Simulation summary

Mo4Te7S (space group Cm, No. 8), +3% biaxial strain in the (001) plane; rev-vdW-DF2 (remark: doubtful); strain energy per atom: 10.68 meV atom⁻¹
LuRe6Sn6 (space group P6/mmm); PET-OMat-S (machine-learned potential); formation energy per atom: 0.25 eV per atom
InGaAl2P4 (space group P3m1, No. 156); r2SCAN; V/N: 21.7 Å³/atom
InGaAlP3 (space group Cm, No. 8), at 4 GPa; PBE; static relative permittivity: 12.0
Ca2SnZrO6 (space group Fm-3m); r2SCAN; V/N: 13.4 Å³/atom
HfSi3O8 (space group P2, No. 3), +0.75% biaxial strain in the (001) plane; PBE; V/N: 9.0 Å³/atom
BaMnSb2 (space group I4/mmm), +1.5% uniaxial strain along [110]; r2SCAN; average Poisson strain: -0.350 %
Hf2TiVO8 (space group C2/m, No. 12), -2.4% biaxial strain in the (001) plane; PBE; largest local spin magnetic moment μ_spin: 0.773 Bohr magnetons
Mg3SeTe2 (space group P3m1, No. 156); mBJ; calculated band gap: 3.13 eV
alpha-gallia, -1.2% uniaxial strain along [0001]; MACE-MPA-0 (machine-learned potential); V/N: 9.9 Å³/atom; vs experiment: unstrained Ga2O3 (C2/m): volume 10.44 Å³/atom (273 K, diffraction)
SnGeO4 (space group P321), at 1 GPa; r2SCAN+rVV10; calculated direct band gap: 2.829 eV
Sn7Se6Te (space group C2/m); PET-OMat-S (machine-learned potential); formation energy per atom: -0.42 eV per atom
NbTi3Si4 (space group Pmmm, No. 47), +1.5% biaxial strain in the (100) plane, other dimensions held; PBE; electronic DOS in a window of about ±0.2 eV centered on the Fermi energy: 0.634 states/eV per atom; strain energy per atom: 5.782 meV atom⁻¹; average in-plane stress (tensile positive): 4.297 GPa
Ba2Si (space group Fm-3m); BLYP+D3(BJ); C44: 4.70 GPa; Poisson's ratio (Voigt–Reuss–Hill average): 0.336; longitudinal sound speed in the polycrystalline material: 3.056 km s⁻¹; transverse elastic wave velocity in the polycrystal: 1.520 km s⁻¹; θD^el: 146.3 K
V2IrNiSi2 (space group R3m, No. 160), on the lattice of V2CoNiSi2; PBEsol; electronic DOS in a window of about ±0.2 eV centered on the Fermi energy: 0.830 states/eV per atom; degree of spin polarisation around EF: 58.68 %; largest local spin magnetic moment μ_spin: 0.536 Bohr magnetons
CoFe (space group P-6m2, No. 187), -1.5% biaxial strain in the (0001) plane; MEAM (force field) (remark: without LO-TO splitting); highest-frequency Γ mode without LO–TO splitting: 309 cm-1
rock salt lithium chloride (space group Fm-3m, No. 225); LDA; relative permittivity εr (electronic contribution, averaged over directions): 3.188; orientationally averaged refractive index in the long-wavelength limit: 1.786; Δn (ne − no): 0.000; vs experiment: electronic permittivity 2.7 (rocksalt, long-wavelength electronic), refractive index 1.662 (at 589.3 nm, immersion method)
SiC (space group Imm2); GFN1-xTB (tight binding) (remark: without LO-TO splitting); highest-frequency Γ mode without LO–TO splitting: 861 cm-1; vs experiment: SiC (3C (zinc blende), F-43m): highest zone-centre phonon 797.5 cm⁻¹ (292 K, FTIR reflectance)
BaSrO2 (space group P4/mmm), at 12 GPa; PBEsol; lattice parameter a: 3.652 Å; unit-cell edge length c: 5.160 Å; crystal density: 6.199 g/cm3; mean nearest-neighbour distance: 2.580 Å; shortest center-to-vertex distance in the Ba coordination polyhedron: 2.580 Å; longest Ba–neighbour distance in the first coordination sphere: 2.582 Å
Ca2V2O7 (calcium pyrovanadate) (space group P-1, No. 2); PBE+U; magnetic moment per atom: 0.00 μB/atom
InSe (indium monoselenide) (space group Pnnm, No. 58), started as P21/c; WC (remark: doubtful); calculated band gap: 0.30 eV; vs experiment: InSe (R3m): band gap 1.26 eV (300 K, Photoluminescence)
Y3AlN4 (space group C2/m, No. 12); PBE; average distance from the Y site to its 6 nearest neighbors: 2.404 Å
Nb2TiVSi4 (space group Pmm2, No. 25); MACE-MPA-0 (machine-learned potential) (remark: doubtful: it relaxed to a cell whose proportions differ from the given one's by over 8%; without LO-TO splitting); highest-frequency Γ mode without LO–TO splitting: 370 cm-1
cuprite dicopper oxide, +3% uniaxial strain along [111]; rigid-ion Morse (force field); minimum optical phonon frequency ω_min at the Γ point (imaginary modes negative): -28.67 cm-1